Computed values

VO2 (vanadium dioxide) (space group I4/m, No. 87), at 15 GPa
functional: DFT-PBE
max. atomic spin moment ms: 0.741 μB

Cs2 Ge1 I6 Sn1 (space group P4/m, No. 83), -3% uniaxial strain along [001]
functional: DFT-HSE06
calculated smallest direct gap: 0.913 eV
measured: Cs2 Ge1 I6 Sn1 (alloy, R3m): band gap = 1.5 eV (film, optical absorption)

Hf2ZrMoC4 (space group C2/m), +4.5% shear strain between [100] and [010]
functional: DFT-PBEsol
electronic density of states near the Fermi level (within about 0.2 eV): 0.357 states/eV per atom

AuCl (gold(I) chloride), two-dimensional structure, -0.5% biaxial strain in its plane
functional: PBE+D3
CBM depth below vacuum: 3.57 eV